* (10-10) hexagonal YNiIn surface (space group No. 189), 12.7 Å film: DFT (PBEsol) work function Φ 3.36 eV
* beta-wolfram: DFT (PBEsol) electronic density of states near the Fermi level (within about 0.4 eV) 0.439 states/eV per atom
* tetragonal Sr2PdAg3Zn4 (space group No. 115): HSE06 hybrid DFT electronic density of states near the Fermi level (within about 0.4 eV) 0.408 states/eV per atom
* orthorhombic Fr2CdSe2 (space group No. 72), H_i^{0} defect, 30-atom cell: r2SCAN meta-GGA total magnetization of the cell 1 Bohr magnetons
* (001) orthorhombic Sc6Ru5Sn surface (space group No. 71), 13.5 Å film: HSEsol work function Φ 3.96 eV
* SnGeSTe (space group Pm), sheet, 2 layers: r2SCAN+rVV10 mean NN distance 2.633 Å, thickness d from the bottommost to the topmost atom 19.81 Å, average layer-to-layer distance 11.24 Å
* (10-10) rhombohedral Mg4Rh2PtAu surface (space group No. 166), 5.1 Å film: MACE-MPA-0 (machine-learned potential) surface energy per unit area 1.39 J/m^2
* tetragonal Ce2Pd2Cd (space group No. 127): HSE06 hybrid DFT electronic density of states near the Fermi level (within about 0.2 eV) 0.487 states/eV per atom, spin polarization around the Fermi energy -0.88 %, maximum local spin moment 0.984 Bohr magnetons
* (110) tetragonal ordered Sr2.5Ca0.5Zn2 surface (space group No. 123), 10.9 Å film: DFT (PBEsol) electronic density of states near the Fermi level (within about 0.2 eV) 0.995 states/eV per atom
* orthorhombic LaCuO3 (space group No. 40): DFT (PBEsol) bulk modulus K 125 GPa
* Sc2Pt2Ga, (100) film, about 8 Å thick (on the ordered crystal's own axes), with In for the outermost Ga: HSE06 hybrid DFT calculated band gap 0.00 eV
* Sc3Se, (001)-oriented slab, about 8 Å thick, with Er for the outermost Sc: DFT (PBEsol) work function Φ 2.84 eV
* monoclinic GdSiO (space group No. 12), Gd_i^{0} defect, 24-atom cell, from the pure elements: DFT (PBEsol) ΔEf 3.60 eV
* (0001) trigonal La2Pd6B surface (space group No. 164), 15.9 Å film: GAM calculated band gap 0.00 eV
* Sr8AuP5 (space group I-4), O substituting for P (site 2 of 2), 1 in 10: DFT (PBEsol) substitutional energy -1.59 eV
* triclinic Y6SbP2Se3 (space group No. 2), Cl_P defect, 1 in 6: MACE-MPA-0 (machine-learned potential) substitutional energy 0.86 eV
* (010) orthorhombic AgIn5 surface (space group No. 65), 13.1 Å film: r2SCAN-L work function Φ 4.13 eV
* (10-10) rhombohedral Sc2SiTe surface (space group No. 166), 4.5 Å film: HSE06 hybrid DFT calculated band gap 0.00 eV
* orthorhombic BaNiGa2 (space group No. 63), Cu_Ni defect, 1 in 8: DFT (PBEsol) substitutional energy 0.34 eV
* SrMg11Pt (space group C2/m), La substituting for Sr, 1 in 4: vdW-DF-C09 electronic density of states near the Fermi level (within about 0.4 eV) 0.490 states/eV per atom
* (11-20) rhombohedral MgCd4Se2Te3 surface (space group No. 160), 6.7 Å film: DFT-LDA surface energy per unit area 0.46 J/m^2
* MgHg2Te3 (space group P3m1), neutral Mg vacancy (site 1 of 2), 48-atom cell: PBEsol+D3(BJ) total magnetization of the cell 0.032 Bohr magnetons, maximum local spin moment 0.003 Bohr magnetons
* (11-20) trigonal BaSrPt surface (space group No. 156), 8.8 Å film: r2SCAN meta-GGA surface energy per unit area 0.56 J/m^2
* hexagonal K6MnTe4 (space group No. 186), V_Te^{0} defect (8-fold site), 44-atom cell, from the pure elements: r2SCAN meta-GGA ΔEf 4.19 eV
* tetragonal Au2AsPO8 (space group No. 81): HSE06 hybrid DFT volumetric mass density 6.534 g/cm³, mean NN distance 1.680 Å, cell parameter a 5.977 Å, lattice parameter c 4.466 Å, mean bond length at the As site for 4-fold coordination 1.698 Å, mean bond length at the P site for 4-fold coordination 1.544 Å
* trigonal Pb3Zr2TiO9 (space group No. 156), V_Pb^{0} defect (site 1 of 3), 30-atom cell, from the pure elements: SevenNet-0 (machine-learned potential) ΔEf 4.11 eV
* monoclinic FeAgCuO4 (space group No. 15), Pb_Ag defect, 1 in 4: DFT (PBEsol) cell parameter a 8.039 Å, unit-cell parameter b 9.692 Å, lattice parameter c 5.650 Å, average nearest-neighbor distance at the 4-coordinate dopant site 2.234 Å, volume change per atom 2.713 %
* orthorhombic Te (tellurium) (space group No. 19), (010) facet, 8.5 Å film: HISS+SOC calculated band gap 0.78 eV; vs observed: bulk Te (P3221): band gap 0.33 eV
* tetragonal Ti5S4 (space group No. 87): PET-OMAD-S (machine-learned potential) Hill-averaged shear modulus GH 60.29 GPa, Hill-averaged Young's modulus 150.6 GPa, elastic constant C11 165.4 GPa, elastic constant C12 85.20 GPa, elastic constant C13 50.77 GPa, elastic constant C33 196.2 GPa
* orthorhombic Cs3Ag2Cl3Br2 (space group No. 69), Se_Cl defect (next to 6 Cs), 1 in 9: MACE-MPA-0+D3(BJ) (machine-learned potential) substitutional energy 3.22 eV
* (010) monoclinic KAuCl2 surface (space group No. 12), 14.8 Å film: HISS ionization potential 7.32 eV
* (110) orthorhombic RhPtPd2Ga2 surface (space group No. 26), 10.8 Å film: r2SCAN meta-GGA surface energy per unit area 1.83 J/m^2